First-principles data

Compound  Space group  System  Method  Formation energy per atom [eV per atom]  observed
rucklidgeite (PbBi2Te4)  R-3m  -  vdW-DF-cx  -0.27  formation enthalpy = -168.5 kJ/mol (298 K)
TlBa2Cr2F11  I4/mmm  -  r²SCAN+U  -3.39  -
Ta2Mn3Si  P6_3/mmc  -  r²SCAN  -0.34  -
AlGeTe  R-3m  -  vdW-DF-cx  -0.25  -
Pr2Ni3Ge5  Ibam  -  r²SCAN  -0.67  -
P4O7Se  P-1  -  r²SCAN+rVV10  -1.68  -
V2O(PO4)  I4_1/amd  -  r²SCAN  -2.54  -
TaW3  Immm  -  r²SCAN  -0.09  -
KHS3  P2_1  -  r²SCAN+rVV10  -0.53  -
millerite (NiS)  R3m  -  r²SCAN  -0.45  formation enthalpy = -0.425 eV/atom (millerite, 298.15 K)
Ca5Ni3  C2/m  -  r²SCAN  -0.01  -
BiCo3O8  P4_1  -  r²SCAN+U  -0.87  -
CuAl2-type Fe2B  -  -  r²SCAN  -0.24  formation enthalpy = -17 kcal/mol, or -0.246 eV/atom (298 K)
ZrTiAs  I4/mmm  -  r²SCAN  -1.10  -
Ir6Ga3Sn2B2  P-62m  -  r²SCAN  -0.42  -
Al2SnO4  Ama2  -  r²SCAN+rVV10  -2.72  -
Lu3AlO6  R-3  -  GGA-PBEsol  -3.47  -
V5Cr4Ru  P4/mmm  NM calculation  r²SCAN  -0.08  -
Fe2Co3Al  P-3m1  -  r²SCAN  -0.34  -
YMnO3  P6_3cm  -  r²SCAN  -3.04  -
Cu3VSe2S2  Cmm2  -  r²SCAN  -0.65  -
CaO3  Aea2  -  r²SCAN  -1.54  -
LiSiB  P6_3mc  -  r²SCAN  -0.11  -
ScNiH3  Cmcm  -  r²SCAN  -0.52  -
LiOsIr2  Imm2  -  r²SCAN  -0.03  -
Sc6Ni2Si  Immm  -  GGA-PBEsol  -0.45  -
stillwellite-type CaBPO5  -  -  r²SCAN  -2.87  -
MnNi5  C2/m  -  r²SCAN  -0.09  -
ferroelectric LiNbO3  R3c  -  r²SCAN  -2.80  formation enthalpy = -1342 kJ/mol (rhombohedral, powder, 298 K, oxide melt solution calorimetry with thermochemical cycle)
Zr4ZnGa3  Pmm2  -  r²SCAN  -0.60  -
SrPbMnS4  Fdd2  -  r²SCAN+rVV10  -1.08  -
Li3Rh2Sn3  R3m  -  r²SCAN  -0.48  -